{"compound": "HfPtS4", "space_group": "C2/m", "system": "sheet, layer count 1", "method": "PBE+D3(BJ)", "E_vac − E_VBM [eV]": 6.01}
{"compound": "SnPtS4", "space_group": "C2/m", "system": "sheet, 3L", "method": "PBE0@PBE", "E_vac − E_VBM [eV]": 6.98}
{"compound": "4H-SnSe2", "space_group": "P63mc", "system": "sheet, layer count 1", "method": "HSE06@PBE", "E_vac − E_VBM [eV]": 6.40}
{"compound": "BaCd2Sb2", "system": "(10-11) film, about 7 Å thick (on the ordered crystal's own axes)", "method": "DFT-LDA", "E_vac − E_VBM [eV]": 3.96}
{"compound": "reidite (ZrSiO4)", "space_group": "I41/a", "system": "(001) facet, 8.0 Å thick layer", "method": "HSE06@PBE", "E_vac − E_VBM [eV]": 8.68}
{"compound": "Hg2SiO4", "space_group": "Fddd", "system": "sheet, 2 layers", "method": "hybrid DFT (HSE06)", "E_vac − E_VBM [eV]": 7.82}
{"compound": "HfZr3Se8", "space_group": "P-3m1", "system": "sheet, 1 layer", "method": "rev-vdW-DF2", "E_vac − E_VBM [eV]": 5.74}
{"compound": "CrTaO4", "space_group": "I41md", "system": "(110) facet, 7.0 Å thick layer", "method": "DFT (PBEsol)", "E_vac − E_VBM [eV]": 6.04}
{"compound": "Bi3SbSe2Te4", "system": "neutral tellurium vacancy (next to 1 Bi and 2 Sb) in a sheet, supercell size: 20 atoms", "method": "HSE06@PBE", "remark": "doubtful", "E_vac − E_VBM [eV]": 5.14}
{"compound": "YNbO4", "space_group": "P2/c", "system": "(001) surface, 5.3 Å film", "method": "DFT-LDA", "E_vac − E_VBM [eV]": 7.41}
{"compound": "molysite (FeCl3)", "space_group": "R-3", "system": "sheet, 2 layers", "method": "r2SCAN+rVV10", "remark": "not the ground state", "E_vac − E_VBM [eV]": 7.88}
{"compound": "Janus SnSSe", "space_group": "P3m1", "system": "sheet, 3 layers", "method": "optB88-vdW", "remark": "doubtful", "E_vac − E_VBM [eV]": 6.58}
{"compound": "Mg4ZnO5", "space_group": "I4/mmm", "system": "(110) facet, 6.3 Å thick layer", "method": "revPBE+D3(BJ)", "E_vac − E_VBM [eV]": 4.60}
{"compound": "PbCdS2", "space_group": "R-3m", "system": "(10-10) facet, 4.6 Å thick layer", "method": "PBE0@PBE", "E_vac − E_VBM [eV]": 6.19}
{"compound": "SnBiSbTe4", "space_group": "R3m", "system": "sheet, 1 layer", "method": "rev-vdW-DF2", "E_vac − E_VBM [eV]": 5.21}
{"compound": "Si3AsP2", "system": "sheet", "method": "PBE+D3(BJ)", "E_vac − E_VBM [eV]": 5.66}
{"compound": "Mg5ZnO6", "space_group": "C2/m", "system": "(100) surface, 19.2 Å film", "method": "DFT-LDA", "E_vac − E_VBM [eV]": 5.29}
{"compound": "AgBiPI", "space_group": "R3m", "system": "(11-20) facet, 4.1 Å thick layer", "method": "hybrid DFT (HSE06)", "E_vac − E_VBM [eV]": 4.95}
{"compound": "Ge2Sc2Se5", "space_group": "P-3m1", "system": "sheet, 2L", "method": "r2SCAN+rVV10", "E_vac − E_VBM [eV]": 5.97}
{"compound": "BiSbSeTe2", "space_group": "R3m", "system": "sheet, 2L", "method": "PBE+D3", "remark": "doubtful", "E_vac − E_VBM [eV]": 4.63}
{"compound": "alpha-GeSe", "space_group": "Pnma", "system": "sheet, 4L", "method": "r2SCAN+rVV10", "E_vac − E_VBM [eV]": 4.73, "experiment": "GeSe (orthorhombic (GeS-type, Pnma)): ionisation energy 5.47 eV (photoemission)"}
{"compound": "BAlN2", "space_group": "Pmn21", "system": "(010) facet, 15.1 Å thick layer", "method": "RPBE", "E_vac − E_VBM [eV]": 4.58}
{"compound": "SiO2", "system": "(100) film, approximately 8 Å thick", "method": "PBE+D3(BJ)", "E_vac − E_VBM [eV]": 8.61}
{"compound": "Cd2SSe", "space_group": "R3m", "system": "(11-20) surface, 8.4 Å film", "method": "AM05", "E_vac − E_VBM [eV]": 5.89}
{"compound": "Zr3S4Se2", "system": "sheet", "method": "DFT (PBEsol)", "E_vac − E_VBM [eV]": 5.93}
{"compound": "2H-SiGe", "system": "(10-10) facet, 10.2 Å thick hydrogen-passivated film", "method": "HSE06@PBE", "E_vac − E_VBM [eV]": 4.77}
{"compound": "wurtzite GaP", "space_group": "P63mc", "system": "(11-20) surface, 11.5 Å film", "method": "DFT (PBEsol)", "E_vac − E_VBM [eV]": 5.39, "experiment": "GaP (F-43m): ionisation energy 6.05 eV"}
{"compound": "Ga3AlN4", "space_group": "Cm", "system": "(010) facet, 6.4 Å thick layer", "method": "HSE06@PBE", "E_vac − E_VBM [eV]": 6.76}
{"compound": "zinc-blende GaN", "space_group": "F-43m", "system": "(110) facet, 6.4 Å thick layer", "method": "HSE06@PBE", "E_vac − E_VBM [eV]": 6.64, "experiment": "GaN (P63mc): ionisation energy 7.5 eV (p-type; sum of electron affinity and band gap)"}
{"compound": "Sb2SSeTe", "space_group": "R3m", "system": "sheet, 3L", "method": "r2SCAN+D3(BJ)", "remark": "doubtful", "E_vac − E_VBM [eV]": 4.97}
{"compound": "HfVO4", "space_group": "Pc", "system": "(010) facet, 14.8 Å thick layer", "method": "DFT (PBE)", "E_vac − E_VBM [eV]": 4.75}
{"compound": "C", "system": "substitutional silicon in a sheet, doped with 5.56% silicon", "method": "hybrid DFT (HSE06)", "remark": "doubtful: the k-mesh, or the interpolation on it, may be too coarse", "E_vac − E_VBM [eV]": 4.34}